Calculations on CuIn3P2Te2 (P-4m2) with HSE06 hybrid DFT yield a calculated least direct gap of 0.75 eV. With HSE06 hybrid DFT, we obtain for Bi2SeS2 (R3m) a calculated least direct gap of 1.07 eV. With r2SCAN meta-GGA, we obtain for LiScO2 (R-3m) a calculated least direct gap of 5.23 eV. Calculations on chalcopyrite silver gallium telluride with HSEsol yield a calculated least direct gap of 1.21 eV, a density of 6.06 g/cm³ and an energy above competing phases of -54 meV/atom. Experiment gives AgGaTe2 (I-42d) a band gap of 1.32 eV (chalcopyrite, direct) and a density of 5.96 g/cm³ (chalcopyrite). Calculations on Gd2Ni2O5 (C2/c) with HSE06 hybrid DFT yield a calculated least direct gap of 3.65 eV and a calculated band gap with spin-orbit coupling of 3.57 eV. Calculations on lithium strontium orthosilicate (P3_121) with r2SCAN meta-GGA yield a calculated least direct gap of 5.58 eV. With HSE06 hybrid DFT, we obtain for Cu2HgGeTe2Se2 (C2) a calculated least direct gap of 0.44 eV, a density of 6.48 g/cm³ and an energy above competing phases of 14 meV/atom. With HSE06 hybrid DFT, we obtain for Sc2GeO5 (C2/c) a calculated least direct gap of 6.12 eV, a calculated band gap with spin-orbit coupling of 6.12 eV, a density of 4.03 g/cm³ and an energy above competing phases of 49 meV/atom. Calculations on Hg4BeSe5 (I-4) with HSE06 hybrid DFT yield a calculated least direct gap of 0.62 eV. Calculations on thortveitite-type indium disilicate with r²SCANh yield a calculated least direct gap of 4.62 eV, a calculated band gap with spin-orbit coupling of 4.59 eV, a density of 5.05 g/cm³ and an energy above competing phases of -26 meV/atom. In experiments on In2Si2O7 (C2/m), the density is 5.112 g/cm³. Calculations on the sodium silver oxide Na3AgO2 (Ibam) with HSE06 hybrid DFT yield a calculated least direct gap of 2.50 eV. Calculations on the sodium magnesium tin sulfide Na2MgSnS4 (I-4) with HSE06 hybrid DFT yield a calculated least direct gap of 3.49 eV and a calculated band gap with spin-orbit coupling of 3.49 eV. Calculations on tetragonal hafnium oxide with HSE06 hybrid DFT yield a calculated least direct gap of 6.42 eV, a density of 10.54 g/cm³ and an energy above competing phases of 50 meV/atom. In the lab, HfO2 (phase not stated) shows a smallest direct gap of 5.9 eV and a density of 10 g/cm³. With HSE06 hybrid DFT, we obtain for GeSi3O8 (P3_221) a calculated least direct gap of 6.99 eV, a density of 2.97 g/cm³ and an energy above competing phases of 16 meV/atom. Calculations on the Na-Ba-Bi compound NaBaBi (P-62m) with HSE06 hybrid DFT yield a calculated least direct gap of 0.84 eV, a density of 5.51 g/cm³ and an energy above competing phases of -77 meV/atom. Calculations on Ga5As3Te3 (Pmm2) with HSE06 hybrid DFT yield a calculated least direct gap of 0.43 eV. Calculations on wurtzite gallium phosphide with HSE06 hybrid DFT yield a calculated least direct gap of 2.17 eV. As measured, GaP (wurtzite, P63mc) has a band gap of 2.13 eV (nanostructure, 4 K). With HSE06 hybrid DFT, we obtain for K2AgIrCl6 (P-3m1) a calculated least direct gap of 3.38 eV and a calculated band gap with spin-orbit coupling of 3.22 eV. Calculations on ZnIn2S4 (R3m) with HSE06 hybrid DFT yield a calculated least direct gap of 1.08 eV. Experimentally, ZnIn2S4 (hexagonal, P63mc) has a band gap of 2.4 eV (powder, UV-vis diffuse reflectance). With HSE06 hybrid DFT, we obtain for the strontium zinc molybdenum oxide Sr2ZnMoO6 (P2_1/c) a calculated least direct gap of 3.85 eV. Calculations on NaAgCl4 (P21/c) with HSE06 hybrid DFT yield a calculated least direct gap of 1.89 eV and a calculated band gap with spin-orbit coupling of 1.89 eV. With HSE06 hybrid DFT, we obtain for Cu2CdGeSeS3 (Cm) a calculated least direct gap of 1.46 eV, a calculated band gap with spin-orbit coupling of 1.44 eV, a density of 4.84 g/cm³ and an energy above competing phases of 4 meV/atom. Calculations on the calcium scandium telluride CaSc2Te4 (P2/m) with HSE06 hybrid DFT yield a calculated least direct gap of 0.85 eV. Calculations on CdGaON (Pca2_1) with HSE06 hybrid DFT yield a calculated least direct gap of 1.67 eV, a density of 6.56 g/cm³ and an energy above competing phases of 114 meV/atom. Calculations on defect chalcopyrite zinc indium telluride with HSE06 hybrid DFT yield a calculated least direct gap of 1.69 eV and a calculated band gap with spin-orbit coupling of 1.38 eV. Measurements on it find a smallest direct gap of 1.87 eV (reflectivity) and a band gap of 1.4 eV (indirect, photoconductivity). With HSE06 hybrid DFT, we obtain for calcium pyroborate (P2_1/c) a calculated least direct gap of 6.64 eV. With HSE06 hybrid DFT, we obtain for Bi3AsTe3S3 (R3m) a calculated least direct gap of 0.40 eV. With HSEsol, we obtain for AgZn2GaS4 (I-42m) a calculated least direct gap of 2.66 eV, a calculated band gap with spin-orbit coupling of 2.66 eV, a density of 4.51 g/cm³ and an energy above competing phases of 7 meV/atom. Calculations on ilmenite-type lithium metaarsenate (R-3) with HSE06+D3 yield a calculated least direct gap of 6.48 eV, a calculated band gap with spin-orbit coupling of 6.26 eV, a density of 4.74 g/cm³ and an energy above competing phases of -59 meV/atom. Experiment gives LiAsO3 (C2/c) a density of 3.66 g/cm³ (single crystal, pycnometry). With HSE06 hybrid DFT, we obtain for the magnesium cadmium selenide MgCdSe2 (Pna2_1) a calculated least direct gap of 2.60 eV. Calculations on MgHg2ZnSe4 (I-4) with HSE06 hybrid DFT yield a calculated least direct gap of 1.35 eV and a calculated band gap with spin-orbit coupling of 1.24 eV. With HSE06 hybrid DFT, we obtain for the gallium tantalum oxide GaTa3O9 (Pmma) a calculated least direct gap of 4.37 eV and a calculated band gap with spin-orbit coupling of 4.29 eV.